Simulation summary

Formula, Symmetry, Functional, Formation enthalpy [eV per atom], measured
alpha-germanium monoselenide, Pnma, GGA-PBEsol, -0.23, "formation enthalpy -50.3 kJ/mol, or -0.26066 eV/atom (298.15 K)"
Ti2Na2As2O, I4/mmm, BLYP, -1.30, -
carlinite (thallous sulfide), -, rev-vdW-DF2, -0.36, Tl2S (R-3): formation enthalpy -22.7 kcal/mol (298 K)
Li6Rb5B11O22, C2, GGA-PBE, -2.34, -
alpha-NaFeO2-type BiKSe2, -, GGA-PBEsol, -0.79, -
Ru2Ge3, P-4c2, BLYP, -0.18, -
CuDyGe, P6_3mc, SCAN, -0.78, -
double perovskite cesium sodium iron chloride, -, DFT-LDA, -1.66, -
yttrium tritelluride (YTe3), Cmcm, r²SCAN+D3, -1.09, -
Li2O, Fm-3m, r²SCAN, -1.97, "formation enthalpy -142.4 kcal/mol (fluorite type, 298 K)"
Mo3Ni2O8, P6_3mc, revPBE, -1.39, -
NaSc(SeO3)2, Pnma, SCAN, -1.91, -
Ga2Y, P6/mmm, vdW-DF-cx, -0.72, "formation enthalpy -204.3 kJ/mol, or -0.7058 eV/atom (powder, high-temperature direct synthesis calorimetry)"
zinc-blende InP, F-43m, vdW-DF3-opt2, -0.20, formation enthalpy -88.7 kJ/mol (298 K)
gadolinia (Gd2O3), Ia-3, RPBE, -3.30, formation enthalpy -1819.6 kJ/mol (298.15 K)
lanthanum oxybromide (LaOBr), P4/nmm, MS2, -3.11, -